First-principles data

ordered Ta2.5Nb1.5Pt (space group #38) by rev-vdW-DF2 (remark: doubtful: it includes the strain energy of another functional's geometry) → E_form -0.23 eV atom⁻¹
Li4BaBi2 (space group #166) by PET-OMAD-S (machine-learned potential) → E_form -0.71 eV atom⁻¹
CsNaHgS2 (space group #119) by HSE → E_form -0.88 eV atom⁻¹
ordered ZrNbSn0.75Ge0.25 (space group #38) by r²SCAN → E_form -0.53 eV atom⁻¹
AlGaPN (space group #119) by GGA-PBEsol → E_form 0.02 eV atom⁻¹
NiCuIn (space group #74) by GGA-PBEsol → E_form 0.04 eV atom⁻¹
CdGa2Se2 (space group #166) by DFT-LDA → E_form -0.30 eV atom⁻¹
RuO2 (space group P42/mnm) by DFT-LDA → E_form -1.47 eV atom⁻¹; vs expt.: formation enthalpy = -305 kJ/mol
Nb2V2CN3 (space group #156) by optPBE-vdW (remark: doubtful: it includes the strain energy of another functional's geometry) → E_form -0.90 eV atom⁻¹
ScZrV2As2 (space group #107) by PET-OMAD-S (machine-learned potential) → E_form -0.93 eV atom⁻¹
ordered BaGa0.5Al0.5 (space group #160) by rVV10 → E_form -0.29 eV atom⁻¹
Nb3Mo (space group #71) by HSE → E_form -0.09 eV atom⁻¹
LaAu4Ag2 (space group #139) by HSE → E_form -0.44 eV atom⁻¹
Ba2GaSbO6 (space group Fm-3m) by r²SCAN → E_form -2.48 eV atom⁻¹
NaSc2NbO6 (space group #146) by MACE-MPA-0 (machine-learned potential) → E_form -3.10 eV atom⁻¹
InGa2Ge (space group #47) by optB88-vdW (remark: doubtful: it includes the strain energy of another functional's geometry) → E_form 0.15 eV atom⁻¹
NiAl (space group P3m1) by GGA-PBEsol → E_form -0.26 eV atom⁻¹; vs expt.: NiAl (Pm-3m): formation enthalpy = -0.64 eV/atom (thermochemical measurement)
Hf2Zr2N3 (space group #139) by MACE-MPA-0 (machine-learned potential) → E_form -1.60 eV atom⁻¹
BaY3Al8 (space group #156) by HSE (remark: doubtful: it includes the strain energy of another functional's geometry) → E_form -0.44 eV atom⁻¹
ordered Mg0.5Zn1.5Ag (space group #191) by PET-OMat-S (machine-learned potential) → E_form -0.09 eV atom⁻¹
HfAuPtZn (space group #216) by GGA-PBEsol → E_form -0.64 eV atom⁻¹
ScZrIn (space group #107) by OFR2 → E_form -0.33 eV atom⁻¹
PdAuCuSn2 (space group #156) by PET-MAD-S 1.6 (machine-learned potential) → E_form -0.16 eV atom⁻¹
TiVS4 (space group P2/m) by DFT-LDA (remark: doubtful: it includes the strain energy of another functional's geometry) → E_form -1.19 eV atom⁻¹
Ni2Cd3 (space group P-3m1) by HSE → E_form 0.06 eV atom⁻¹
CaH2 (space group #225) by GGA-PBEsol → E_form -0.58 eV atom⁻¹; vs expt.: CaH2 (Pnma): formation enthalpy = -186.2 kJ/mol (298 K)
Y2PBi (space group #129) by rMS-RPBEl → E_form -0.97 eV atom⁻¹
BaCu2Al (space group P63/mmc) by WC → E_form -0.21 eV atom⁻¹
CaAg5 (space group F-43m) by r²SCAN → E_form -0.15 eV atom⁻¹
Au2Al (space group #194) by r²SCAN (remark: doubtful: it relaxed to a cell whose proportions differ from the given one's by over 8%) → E_form -0.25 eV atom⁻¹; vs expt.: Au2Al (γ): formation enthalpy = -104.7 kJ/mol
ordered Mg0.4Cd0.6S0.2Te0.8 (space group #160) by r²SCAN → E_form -0.82 eV atom⁻¹
Sc2Te (space group #194) by HSE (remark: doubtful: it includes the strain energy of another functional's geometry) → E_form -0.74 eV atom⁻¹